First-principles data

Formula	Symmetry	System	Theory	Remark	Result	lab value
wurtzite CdSe	P63mc	(10-10) surface, 11.4 Å film	WC	-	ionization potential 5.8 eV	CdSe (P63mc): ionisation energy 6.65 eV
TiNb<sub>2</sub>TaC<sub>4</sub>	P2/m, No. 10	-	r2SCAN meta-GGA	-	lattice constant a 5.438 Å; lattice constant b 3.141 Å; lattice constant c 5.450 Å; β of the conventional cell 109.5 °	-
Th<sub>2</sub>Cd	I4/mcm, No. 140	-	r2SCAN meta-GGA	-	volume 30 Å³ per atom	-
MgSnS<sub>2</sub>	P4/mmm, No. 123	(110) face, 11.2 Å slab	DFT-LDA	-	density of states within about 0.2 eV of the Fermi level 0.021 states/eV per atom	-
In<sub>2</sub>GaSb<sub>3</sub>	Imm2, No. 44	(010) face, 6.9 Å slab	HSE06 hybrid DFT	-	ionization potential 4.9 eV	-
Ni3Al4	C2/m	-	DFT-LDA	-	theoretical band gap 0.0 eV	-
Sc<sub>2</sub>TaVO<sub>8</sub>	I-4, No. 82	-	DFT (PBEsol)	-	volume 11 Å³ per atom	-
TaGe2	P6222	-	MACE-MPA-0 (machine-learned potential)	-	volume 16 Å³ per atom	volume 15.79 Å³/atom (diffraction)
TiSnS<sub>4</sub>	Imma, No. 74	(110) face, 7.6 Å slab	SevenNet-0 (machine-learned potential)	-	surface energy 0.3 J/m²	-
YScB<sub>2</sub>O<sub>6</sub>	R-3, No. 148	neutral yttrium vacancy defect, 40-atom supercell	DFT (PBEsol)	-	net spin moment of the cell 3 μB; largest spin moment on one atom 0.264 μB	-
Ge2SSe	P21/m	sheet, 1 layer	r2SCAN meta-GGA	doubtful	hole mass (harmonic mean over directions) 0.269 m_e	-
TaNb<sub>7</sub>C<sub>2</sub>N<sub>2</sub>	Pm, No. 6	-	MS2	doubtful: it includes the strain energy of another functional's geometry	energy of formation -0.7 eV per atom	-